First-principles data

SrCaMnO4 (space group I4mm) by r2SCAN+U => volume 12 Å³ per atom
K3NbSe4 (space group I-43m, No. 217) by r2SCAN+rVV10 => volume 31 Å³ per atom
Ti4AlCO2 (space group P6_3/mmc, No. 194) by r2SCAN meta-GGA => volume 11 Å³ per atom
CsMnO2(OH) (space group Cmcm, No. 63) by r2SCAN+U => volume 14 Å³ per atom
RbPbLuF6 (space group Cmc2_1, No. 36) by DFT (PBE) => volume 16 Å³ per atom
CaAgPb (space group P-6m2, No. 187) by r2SCAN meta-GGA => volume 26 Å³ per atom
Gd3Ni3IrGa2 (space group C2/m, No. 12) by r2SCAN meta-GGA => volume 17 Å³ per atom
LuInO3 (space group R3c, No. 161) by HSE06 hybrid DFT => volume 13 Å³ per atom
K2MnF6 (space group P6_3mc, No. 186) by DFT (PBE) => volume 16 Å³ per atom
Sr4CrOsTc2O12 (space group P-1, No. 2) by r2SCAN meta-GGA => volume 12 Å³ per atom
(C2H10N2)(Br2)Br2 (space group C2/m) by r2SCAN+rVV10 => volume 13 Å³ per atom
CsMnSbSe4 (space group I-4, No. 82) by r2SCAN meta-GGA => volume 35 Å³ per atom
ordered Sr0.5Ca0.5F2 (space group P-6, No. 174) by r2SCAN meta-GGA => volume 13 Å³ per atom
LiOH·H2O (space group Pm) by r2SCAN meta-GGA => volume 8 Å³ per atom [experiment: LiH3O2 (C2/m): volume 7.59 Å³/atom (diffraction)]
NaGa2F7 (space group I4/mmm) by r2SCAN meta-GGA => volume 11 Å³ per atom
Cs3BiSe3 (space group P2_13, No. 198) by r2SCAN+rVV10 => volume 42 Å³ per atom